Calculations on the (001) facet of B31 manganese phosphide (t_film = 11.7 Å) with DFT (LDA) (remark: doubtful: it includes the strain energy of another functional's geometry) yield a surface energy γ of 2.50 J/m^2. Calculations on a silver dopant on a silicon site (Ag_Si) (site 1 of 2) in GeSi₃O₈ in Cmmm, No. 65 (1 out of 12) with DFT-PBEsol yield an a of 6.038 Å, a b of 6.116 Å, a lattice constant c of 5.517 Å, an average bond length at the dopant site (6 nearest neighbors) of 1.987 Å and a change in average atomic volume of 3.036 %. Calculations on a neutral vacant titanium site (Va_Ti) in TiSiC₂ in R3m, No. 160 (relative to the pure elements, supercell of 28 atoms) with PET-OMat-S+D3(BJ) (machine-learned potential) yield a defect formation enthalpy ΔH_f of 7.02 eV. With DFT-HSE06, we obtain for GeSi11 in Cm a theoretical widest band gap in the vicinity of the Fermi level of 1.130 eV and a theoretical E_LUMO − E_HOMO of 1.130 eV. Calculations on Cd5HgSe2Te4 in P3m1 with DFT-HSE06 yield a theoretical widest band gap in the vicinity of the Fermi level of 0.579 eV and a theoretical E_LUMO − E_HOMO of 0.579 eV. With DFT-PBE, we obtain for La₂SSe₂ in P-6m2, No. 187 a harmonic average of the effective mass of holes over crystal directions of 0.443 m_e, a shear modulus (VRH average) of 10.48 GPa, a VRH Young's modulus of 29.28 GPa, an elastic stiffness c11 of 72.46 GPa and an elastic stiffness c12 of 62.38 GPa. Calculations on a neutral Ge vacancy in diamond-cubic Ge in Fd-3m (54-atom cell, from the pure elements) with DFT-PBEsol yield a defect formation enthalpy ΔH_f of 2.13 eV. Measurements on Ge (Fd-3m) find a vacancy formation energy of 192.9 kJ/mol. With PET-OMat-S+D3(BJ) (machine-learned potential), we obtain for BiSbI6 in R3 a compression modulus of 11 GPa. With HSE06@PBE, we obtain for the (010) surface of Ge5Si in Imm2 (6.1 Å film, hydrogen-capped) an E_vac − E_CBM of 3.22 eV. With PET-OMAD-S (machine-learned potential), we obtain for zinc-blende gallium arsenide in F-43m, No. 216 an atomic volume of 22.7 A^3/atom. When it is measured, the volume is 22.59 Å³/atom (diffraction). Calculations on the (0001) facet of ecandrewsite (zinc metatitanate) (t_film = 14.1 Å) with DFT-PBE yield an E_vac − E_CBM of 3.23 eV. Calculations on SrCaSn₂O₆ in Fm-3m, No. 225 with B3LYP yield a theoretical E_gap of 3.05 eV. Calculations on the (100) facet of SrCu₂O₃ in Cmmm, No. 65 (t_film = 5.9 Å) with DFT-r2SCAN yield a density of states N(E) averaged over approximately E_F ± 0.2 eV of 0.585 states/eV per atom. Calculations on Mg₃ZnF₈ in Immm, No. 71 with SevenNet-l3i5 (machine-learned potential) yield an atomic volume of 11.5 A^3/atom. With DFT-PBEsol, we obtain for Ag substituting for Ni in RhPtNiAl3 in C2 (1 in 4) an a of 4.239 Å, a b of 12.72 Å, a lattice constant c of 2.990 Å, an average bond length at the dopant site (8 nearest neighbors) of 2.666 Å and a change in average atomic volume of 2.397 %. With CHGNet 0.3.0 (machine-learned potential), we obtain for the (110) facet of AgSe in F-43m, No. 216 (t_film = 8.3 Å) a surface energy γ of 0.15 J/m^2. With HSE06+D3(BJ), we obtain for the (100) surface of SnSiO4 in Pmn21 (6.0 Å film) (remark: doubtful: the cells may differ in a second way, such as a distortion that only some of them made, so their differences needn't come from the stated change) a theoretical E_g (direct) of 2.853 eV. Calculations on a nanosheet of Hf₂SSe₃ in Pm, No. 6 (1 layer thick) with PBE0@PBE yield a theoretical E_gap of 2.15 eV. As measured, bulk Hf2SSe3 (alloy, P-3m1) has a band gap of 1.35 eV (300 K, optical absorption edge). With DFT (LDA), we obtain for HfTiSi₄ in Pm, No. 6 a density of states N(E) averaged over approximately E_F ± 0.4 eV of 0.272 states/eV per atom. Calculations on LiAgTa₂O₆ in R32, No. 155 with DFT-r2SCAN (remark: doubtful: the cell and its end members may not have kept one structure) yield an excess enthalpy over a mechanical mixture of R-3c AgTaO₃ and R-3c LiTaO₃ of 26.61 meV/atom. Calculations on Sr₂ZrSnO₆ in P4/mmm, No. 123 with DFT-PBEsol yield an atomic volume of 13.8 A^3/atom. With DFT-PBE, we obtain for a sheet of Bi6Te6Se2S a formation energy of -0.29 eV per atom. With r²SCAN+D3(BJ), we obtain for an aluminum dopant on a silicon site (Al_Si) in YScSi₂O₇ in C2, No. 5 (1 out of 6) a net spin magnetization integrated over the cell of 1 μ_B and a largest local magnetic moment (spin contribution) of 0.543 μ_B. Calculations on CdHg3SeSTe2 in Cm with DFT (LDA) yield a shear modulus (VRH average) of 13.23 GPa, a VRH Young's modulus of 36.61 GPa, a highest Γ-point phonon frequency of the simulation cell of 248.8 cm^-1, an excess enthalpy over a mechanical mixture of Cmm2 CdHg₃Se₂Te₂ and Cmm2 CdHg₃S₂Te₂ of 0.829 meV/atom, a Poisson's ratio (Voigt–Reuss–Hill average) of 0.383 and a longitudinal sound speed in the polycrystalline material of 3.053 km s⁻¹.